Simulation summary

According to r2SCAN, intermetallic Mg6RhPt5 (Cmmm, #65) (-4.5% [010] uniaxial strain) has a volume per atom of 15.2 Å3/atom. When unstrained WO2 (P21/c) is measured, the volume is 11.09 Å³/atom (diffraction). At the r2SCAN level, rutile tungsten dioxide (biaxial ε∥ = -0.5%, (100) plane) shows a volume per atom of 11.0 Å3/atom. At the r²SCAN+rVV10 level, Mo4HfSiN2 (P-6m2) shows a volume per atom of 13.6 Å3/atom. As measured, SmSF (P4/nmm) at ambient pressure has a volume of 17.18 Å³/atom (diffraction). At the r2SCAN level, SmSF (P4/nmm) (at 8 GPa) shows a volume per atom of 16.3 Å3/atom.